Simulation summary

HSE06 gives Pd2Cu2Sn in C2/m (remark: doubtful: it includes the strain energy of another functional's geometry) a heat of formation of -0.39 eV per atom.
rSCAN gives InTe in Fm-3m (at 1.5 GPa) a near-Fermi-level density of states (DOS, window half-width ≈ 0.2 eV) of 0.451 states/eV per atom and a Fermi velocity averaged over the Fermi surface of 10.09 10⁵ m/s.
SCAN+rVV10 gives triclinic C22H32Te4 in P-1 (remark: doubtful: it includes the strain energy of another functional's geometry) a heat of formation of -0.03 eV per atom.
rVV10 gives orthorhombic CO2 in Cmce (under 1 GPa) an orientationally averaged effective hole mass (harmonic average) of 2.521 m0.
PBEsol gives triclinic ordered CuAl0.25Ga0.75O2 in P1 a heat of formation of -1.42 eV per atom.
PBEsol gives tetragonal LuCr4C4 in I4/m a near-Fermi-level density of states (DOS, window half-width ≈ 0.2 eV) of 0.793 states/eV per atom.
HSE06@PBE predicts that rhombohedral CsSnF3 in R3c has a calculated minimum direct energy gap of 4.775 eV.
PBEsol predicts that rhombohedral Cd5Pb2Se7 in R3m has an average volume per atom of 30.9 Å³ per atom.
HSE06 gives Na3AsS4 in I-42m a calculated minimum direct energy gap of 3.595 eV.
PET-OMat-S (machine-learned potential) predicts that monoclinic ordered W0.25Mo0.75 in P2/m (ε_[001] = +0.75%, uniaxial) has an average volume per atom of 15.9 Å³ per atom.
HSE06 gives BeSnPBi in Cc a heat of formation of -0.04 eV per atom.
r2SCAN gives orthorhombic YSc2AlN4 in Pmmm (remark: without LO-TO splitting) a highest optical phonon frequency at Γ of 657 cm-1.
mBJ gives Ga2Al3N5 in Imm2 (remark: doubtful) an orientationally averaged effective hole mass (harmonic average) of 0.975 m0.
HSE06 predicts that tetragonal K3InF6 in I4/m has a calculated minimum direct energy gap of 7.674 eV.
r2SCAN-L predicts that orthorhombic WAlO4 in Cmmm (+1.5% biaxial strain parallel to (001)) has an average volume per atom of 10.2 Å³ per atom. Measurements on unstrained WAlO4 (C2/m) find a volume of 9.78 Å³/atom (diffraction).
r2SCAN predicts that monoclinic Si3TeO8 in C2 has a heat of formation of -2.52 eV per atom.
PBEsol gives tetragonal CrGaBr2F in P4/mmm (nonmagnetic calculation) an average volume per atom of 19.5 Å³ per atom.
PBEsol gives orthorhombic Cu2MnSbS4 in Fmm2 (magnetic moments in a 120° spiral) a near-Fermi-level density of states (DOS, window half-width ≈ 0.4 eV) of 0.426 states/eV per atom and a max. atomic spin moment ms of 3.589 μ_B.
SCAN+rVV10 predicts that LaCuOSe in P4/nmm has an orientationally averaged effective hole mass (harmonic average) of 0.664 m0. In the lab, LaCuOSe (P4/nmm) shows a hole mass of 1.6 m_e (1.7e+21 carriers per cm³, 298 K, Mg-doped, degenerate p-type, epitaxial film, free-carrier absorption).
HISS predicts that tetragonal Co5Al4Pb in P4/mmm (remark: doubtful) has an average volume per atom of 14.4 Å³ per atom.
r2SCAN predicts that trigonal Ni6PtGe4 in P3m1 has a near-Fermi-level density of states (DOS, window half-width ≈ 0.4 eV) of 0.551 states/eV per atom.
vdW-DF-C09 gives tetragonal V6MoFe in P4/mmm a near-Fermi-level density of states (DOS, window half-width ≈ 0.2 eV) of 0.996 states/eV per atom.
rev-vdW-DF2 predicts that monoclinic SnPtS2Te2 in P2/m (remark: doubtful: it relaxed to a cell whose proportions differ from the given one's by over 8%) has a heat of formation of -0.37 eV per atom.
r2SCAN gives tetragonal Nb5Se4 in I4/m a unit-cell parameter a of 9.945 Å, a cell length c of 3.448 Å, a ρ of 7.600 g/cm^3, a nearest-neighbor distance averaged over all atoms of 2.639 Å, a minimum distance from Se to its nearest neighbors of 2.612 Å and a longest Se–neighbour distance in the first coordination sphere of 2.853 Å. Experimentally, it has a = 9.852 Å (298 K, powder X-ray diffraction).